formula & symmetry & case & functional & remark & result & observed \\
\hline
AgIr₇ & Fm-3m, no. 225 & - & r2SCAN meta-GGA & - & formation energy from the elements 0.24 eV atom⁻¹ & - \\
CuLa₃ & Imm2, no. 44 & - & DFT (PBEsol) & - & formation energy from the elements -0.02 eV atom⁻¹ & - \\
FeMn₅Pd₆ & C2/m, no. 12 & - & MACE-MPA-0 (machine-learned potential) & not the ground state & B0 121 GPa & - \\
Cu₄BeS₅ & R3m, no. 160 & under biaxial strain of +1% in the (11-20) plane & MACE-MPA-0 (machine-learned potential) & - & average volume per atom 17.5 Å³ per atom & - \\
Cs₆OSe₂ & P-3m1, no. 164 & pressure: 0.5 GPa & r2SCAN meta-GGA & - & average volume per atom 37.8 Å³ per atom & - \\
Co₃CrTe₄ & P-43m, no. 215 & - & DFT (PBEsol) & - & net magnetic moment μ 0.14 Bohr magnetons per atom & - \\
WZnBa₂O₆ & Fm-3m, no. 225 & - & DFT (PBEsol) & - & average volume per atom 13.2 Å³ per atom & volume 13.37 Å³/atom (diffraction) \\
Al7InAs8 & P-3m1 & - & r2SCAN meta-GGA & - & DOS near EF (about ±0.4 eV) 0.216 states/eV per atom & - \\
ordered In₀.₅Al₀.₅N & Pca2₁, no. 29 & - & r2SCAN meta-GGA & - & average volume per atom 12.7 Å³ per atom & - \\
ErB2C & Pmma & - & HISS & - & net magnetic moment μ 0.73 Bohr magnetons per atom & - \\
Ta₃Sb₄ & I4/mmm, no. 139 & - & DFT (PBEsol) & - & average volume per atom 20.3 Å³ per atom & - \\
Pd₅Co & P-6m2, no. 187 & - & vdW-DF & - & DOS near EF (about ±0.2 eV) 1.431 states/eV per atom; spin polarisation in the vicinity of the Fermi level -34.20 %; maximum atom-resolved spin moment 1.984 Bohr magnetons & - \\